First-principles data

compound; symmetry; method; volume [Å³ per atom]; lab value
Ge2Te3; C2/m; DFT-r2SCAN; 38.1; -
BNi6Si2; P-62m; DFT-r2SCAN; 10.0; volume 10.38 Å³/atom (diffraction)
antifluorite Rb2O; Fm-3m; r²SCAN+rVV10; 25.0; volume 25.52 Å³/atom (diffraction)
GdLa3O; Pm-3m; DFT-r2SCAN; 28.2; -
NbO4Tl; C2/c; DFT-r2SCAN; 12.4; -
Bi5Fe2O12; C2/m; DFT-r2SCAN; 13.7; -
Ca5Cu2N4; P4/ncc; r²SCAN+rVV10; 17.6; -
AgGaHg2S4; Pmn2_1; DFT-HSE06; 23.9; -
Y2GeTe4; C2/m; r²SCAN+rVV10; 32.6; -
CaP2Zn2; P-3m1; DFT-HSE06; 19.3; volume 19.31 Å³/atom (diffraction)
SrTi2Bi2O; P4/mmm; DFT-PBEsol; 22.3; -
As4CdGeIn2; I-42m; r²SCAN+rVV10; 26.5; -
O10Sn2Ti3; Cmm2; r²SCAN+rVV10; 11.0; -
B6Ta5; Cmmm; DFT-r2SCAN; 10.6; volume 10.61 Å³/atom (diffraction)
Ti11O14; C2/m; DFT-r2SCAN; 10.0; -
Ir2O12Pr5; C2/m; DFT-r2SCAN; 15.1; -
In2SbTe; P4/mmm; DFT-r2SCAN; 29.0; -
ordered HgTe0.25S0.75; Pmn2_1; r²SCAN+rVV10; 27.7; -
InNbS2; P-6m2; r²SCAN+rVV10; 19.7; -
C2OTa3; C2/m; DFT-r2SCAN; 11.3; -
GaGe2NaO6 pyroxene; -; DFT-HSE06; 11.5; volume 11.46 Å³/atom (293 K, diffraction)
lithium aluminum telluride; I-42d; r²SCANh; 30.0; -
AgPd2Pt; R-3m; rev-vdW-DF2; 15.5; -
Ba3Hf2O7; I4/mmm; B3LYP; 16.3; -